Task: estimate the DFT-PBEsol result for NiPtSi2 (Pmn2_1).
Answer: length of lattice vector a 3.475 angstrom, b-axis lattice constant 5.359 angstrom and lattice constant c 5.776 angstrom

Q: What does DFT (LDA) give for the (11-20) face of Al2Ga2InAs5 (R3m) (film thickness 4.0 Å)?
A: The mean nearest-neighbour distance is 2.400 angstrom, the height difference between the highest and lowest nuclei in the film is 2.865 angstrom and the shortest interatomic contact is 2.373 angstrom.

Q: What does PET-MAD-S 1.6 (machine-learned potential) give for Ba6KRb (P-6m2)?
A: The ΔHf is 0.12 eV per atom.

Task: estimate the DFT-PBE result for Ir2CaSrO6 (Amm2).
Answer: calculated Eg 0.00 eV

Task: estimate the DFT (LDA) result for neutral As on the P site (AsP) (site 3 of 3) in a sheet of AsP (36 atoms per supercell).
Answer: ionization energy 4.49 eV

Q: What does DFT-r2SCAN give for the (110) face of zinc-blende SnC (8.9 Å slab, dangling bonds saturated with H)?
A: The ionization energy is 4.66 eV.

Q: What does DFT-PBE give for Zr substituting for Ti in TiNbSi4 (F222) (16.7% Zr)?
A: The length of lattice vector a is 4.852 angstrom, the b-axis lattice constant is 8.368 angstrom, the lattice constant c is 8.656 angstrom, the ⟨d⟩ from the doped site to its 14 NNs is 2.900 angstrom and the lattice volume change on a per-atom basis is 1.310 %.

Task: estimate the PET-OMat-S (machine-learned potential) result for scheelite ZrGeO4.
Answer: average volume per atom 10.8 Å^3/atom
In experiments on ZrGeO4 (I41/a), the volume is 10.41 Å³/atom (diffraction).

Task: estimate the DFT-PBE result for lautite (CuAsS) (Pnma) (remark: doubtful: it includes the strain energy of another functional's geometry).
Answer: ΔHf -0.12 eV per atom
Experimentally, CuAsS (Pnma) has a formation enthalpy of -64.3 kJ/mol (at 298 K, by electromotive force measurements).

Task: estimate the DFT-PBE result for Au2PbP2 (Cmcm).
Answer: average volume per atom 21.7 Å^3/atom
Experimentally, it has a volume of 20.64 Å³/atom (diffraction).

Task: estimate the DFT-PBEsol result for BaIn2Al2 (Imm2).
Answer: length of lattice vector a 4.727 angstrom, b-axis lattice constant 4.737 angstrom, lattice constant c 11.55 angstrom, crystal density 5.406 g/cm³, mean nearest-neighbour distance 2.906 angstrom and shortest interatomic contact 2.706 angstrom

Task: estimate the DFT-r2SCAN result for the (110) face of chalcopyrite MgGeP2 (film thickness 4.1 Å).
Answer: electron affinity χ 4.25 eV

Task: estimate the DFT-PBE result for Pb2Si3CGe4 (Cm).
Answer: average volume per atom 21.8 Å^3/atom

Task: estimate the PET-MAD-S 1.6 (machine-learned potential) result for Cd2AsCl (P3m1).
Answer: VRH shear modulus G 10.33 GPa, Young's modulus (Voigt–Reuss–Hill average) 27.93 GPa, second-order elastic constant C11 67.26 GPa, second-order elastic constant C12 41.52 GPa, second-order elastic constant C13 17.76 GPa and second-order elastic constant C33 31.09 GPa

Q: What does r2SCAN+rVV10 give for a neutral Ti vacancy (VTi) in columbite TiO2 (24-atom supercell, O-rich conditions) (remark: doubtful: it includes the strain energy of another functional's geometry)?
A: The ΔEf is 5.91 eV.

Task: estimate the DFT-PBE result for the (110) face of GeSiO4 (C222_1) (film thickness 15.2 Å).
Answer: ionization energy 8.23 eV

Task: estimate the RPBE result for the (11-20) surface of CuPt-ordered In2SbAs (R3m) (4.5 Å film).
Answer: ionization energy 4.79 eV

Q: What does PET-MAD-S 1.6 (machine-learned potential) give for HfZnCu2Se4 (C2)?
A: The average volume per atom is 22.9 Å^3/atom.

Task: estimate the PET-OMat-S (machine-learned potential) result for BiBe2I (P3m1) (remark: doubtful: it relaxed to a cell whose proportions differ from the given one's by over 8%).
Answer: ΔHf 0.26 eV per atom

Q: What does DFT-r2SCAN give for a Sb substitutional on Ge (SbGe) in SnCa2Ge2 (P4/mbm) (with 12.5% antimony)?
A: The DOS within ~0.4 eV of EF is 0.325 states/eV per atom.

Q: What does PBE+D3 give for the (11-20) face of BAlP2 (R3m) (film thickness 3.5 Å)?
A: The ionization energy is 5.67 eV.

Task: estimate the HSEsol result for a free-standing 2D crystal of BiAsSeTe2 (remark: doubtful).
Answer: electron affinity χ 4.90 eV

Task: estimate the PET-OMAD-S (machine-learned potential) result for the (10-10) face of AlN (film thickness 5.4 Å).
Answer: surface energy 2.12 J m-2

Q: What does DFT-PBE give for the (100) face of MgLi2 (Cmcm) (film thickness 12.2 Å)?
A: The mean nearest-neighbour distance is 2.868 angstrom, the height difference between the highest and lowest nuclei in the film is 9.726 angstrom and the shortest interatomic contact is 2.783 angstrom.

Task: estimate the AM05 result for Bi substituting for Nb in TaNbW2C4 (P3m1) (1 in 4) (remark: doubtful: it includes the strain energy of another functional's geometry).
Answer: energy of substitution 7.54 eV

Task: estimate the DFT-PBE result for the (110) surface of zinc-blende InSb (F-43m) (9.3 Å film).
Answer: electron affinity χ 3.87 eV
In experiments on it, the electron affinity is 4.59 eV (single crystal, (110) face, photoelectric threshold minus gap).

Task: estimate the DFT (LDA) result for Ti2WGe6 (C222).
Answer: DOS within ~0.2 eV of EF 0.315 states/eV per atom

Q: What does revTPSS give for a (0001) slab of SiO2 (~9 Å thick)?
A: The electron affinity χ is 4.45 eV.

Task: estimate the DFT-PBEsol result for the (100) face of Ni6Fe (C2/m) (film thickness 8.2 Å).
Answer: DOS within ~0.2 eV of EF 1.370 states/eV per atom, spin polarization around the Fermi energy -74.57 % and largest local spin magnetic moment μ_spin 2.752 μ_B

Task: estimate the HSE06@PBE result for the (110) face of NaCl-type LiI (film thickness 17.0 Å).
Answer: electron affinity χ 1.87 eV
In the lab, LiI (Fm-3m) shows an electron affinity of 1.4 eV.

Task: estimate the DFT-PBE result for Ni substituting for Si (next to 3 Cr, 5 Ge and 2 W) in WCrGe2Si2 (Amm2) (1 in 12).
Answer: length of lattice vector a 4.555 angstrom, b-axis lattice constant 4.561 angstrom, lattice constant c 8.007 angstrom, ⟨d⟩ from the doped site to its 10 NNs 2.614 angstrom and lattice volume change on a per-atom basis 0.005 %

Task: estimate the DFT-PBEsol result for the (010) face of MoTi3N2 (Imm2) (film thickness 8.3 Å).
Answer: surface energy 2.11 J m-2